Calculated properties

crystal  space group  system  functional  average volume per atom [Å^3/atom]  measured
Ga<sub>3</sub>O<sub>4</sub>  Fd-3m  -  MACE-MPA-0 (machine-learned potential)  11.3  -
AsIn<sub>6</sub>P<sub>5</sub>  Pm  -  GGA-PBEsol  25.8  -
Ga6As5Sb  Cm  -  PET-OMat-S (machine-learned potential)  24.8  -
NbScTe<sub>4</sub>  P-6m2  -  DFT-LDA  26.5  -
rocksalt yttrium monoantimonide  Fm-3m  -  DFT-LDA  27.9  volume 29.28 Å³/atom (diffraction)
CdMnTe<sub>2</sub>  P-3m1  -2% uniaxial strain along [0001]  MACE-MPA-0 (machine-learned potential)  27.0  -
Cd2SSe  P3m1  P3m1 order with 33% unlike pairs  MACE-MPA-0 (machine-learned potential)  28.2  -
ordered Sc<sub>0.75</sub>Al<sub>0.25</sub>N  I4/mmm  -  PET-MAD-S 1.6 (machine-learned potential)  10.6  -